1. NaCrN₂ (I4̄2d), +1.6% (001) biaxial strain, out-of-plane dimension fixed: AM05 D(E) averaged from about 0.2 eV below to about 0.2 eV above E_F 0.502 states/eV per atom, spin polarization around the Fermi energy 12.46 %, largest local magnetic moment (spin contribution) 0.800 Bohr magnetons
2. ordered Cd₀.₅Zn₀.₅O (R3m): HSE03 calculated E_g (direct) 1.173 eV
3. ordered Sc₀.₂₅Al₀.₇₅N (Cm), -1% (100) biaxial strain: r²SCAN directionally averaged hole effective mass (harmonic mean) 3.087 m₀, ΔE vs. the undeformed cell 2.628 meV atom⁻¹, ⟨σ_∥⟩ (tension positive) -3.611 GPa
4. YCuCoP₂ (I4̄m2), uniaxial [001] strain of -3%: GGA-PBE average lateral strain 0.996 %
5. La₂TiFeO₆ (Amm2): MACE-MPA-0 (machine-learned potential) bulk modulus K 45 GPa
6. CaCdI4 (P2/m): HSE06@PBE calculated E_g (direct) 3.267 eV
7. Ca2ZnO2Cl2 (I4/mmm), at 10 GPa: PBE0@PBE calculated energy band gap 4.76 eV
8. HgCdSTe (P3m1): GGA-PBEsol V/N 29.4 Å^3/atom
9. Cu4SbAs (P4mm): PET-MAD-S 1.6 (machine-learned potential) (remark: without LO-TO splitting) highest Γ-point phonon frequency 209 1/cm
10. VMoN2 (P4/mmm), at 9 GPa: GGA-PBEsol D(E) averaged from about 0.2 eV below to about 0.2 eV above E_F 0.776 states/eV per atom, spin polarization around the Fermi energy 13.00 %
11. cubic SrTiO₃, -2% (111) biaxial strain: GGA-PBEsol (remark: without LO-TO splitting) highest Γ-point phonon frequency 584 1/cm; vs experiment: unstrained SrTiO3 (cubic perovskite, Pm-3m): highest zone-centre phonon 544 cm⁻¹ (single crystal, 300 K, infrared ellipsometry)
12. fluorite MgF2 (Fm-3m): SevenNet-0 (machine-learned potential) V/N 10.5 Å^3/atom; vs experiment: MgF2 (P42/mnm): volume 10.73 Å³/atom (diffraction)
13. SiO₂ (P6₄22), uniaxial [11̄00] strain of +3%: PBE0@PBE calculated E_g (direct) 8.500 eV; vs experiment: unstrained SiO2 (P42/mnm): optical gap 8.75 eV (single crystal, 290 K, optical absorption threshold)
14. Y2InN3 (P-3m1): GGA-PBE V/N 14.1 Å^3/atom
15. HfSn₃S₈, free-standing 2D crystal, -1% in-plane biaxial strain: HSE06@PBE calculated energy band gap 1.81 eV
16. Na₂Li₂MnO₄ (Cmcm): PBE+U E_form -1.80 eV atom⁻¹